First-principles data

cristobalite-like GeSe2 (space group #122), Rh replacing Ge, 1 in 10 by HSE06 hybrid DFT (remark: doubtful: the run may have ended in a false, metastable or unconverged electronic or spin state) => calculated maximum gap around the Fermi energy 0.343 eV, calculated E_gap (HOMO-LUMO) 0.343 eV [expt.: undoped GeSe2 (amorphous): optical gap 2.2 eV (optical absorption)]
chalcopyrite MgSiP2 (space group I-42d), Zn substituting for Mg, 1 in 8 by HSE06 hybrid DFT => calculated maximum gap around the Fermi energy 1.997 eV, calculated E_gap (HOMO-LUMO) 1.997 eV [expt.: undoped MgSiP2 (chalcopyrite, I-42d): band gap 2.34 eV (UV-vis-NIR transmittance)]
TlAlI4 (space group #14) by DD-r²SCANH => calculated maximum gap around the Fermi energy 5.364 eV, calculated E_gap (HOMO-LUMO) 5.364 eV
AgZn2InS4 (space group #121), Hg replacing Zn, 1 in 10 by DFT-LDA => calculated maximum gap around the Fermi energy 0.725 eV, calculated E_gap (HOMO-LUMO) 0.725 eV [expt.: undoped Ag0.5In0.5ZnS2 (alloy): optical gap 1.95 eV (solid solution of ZnS and AgInS2)]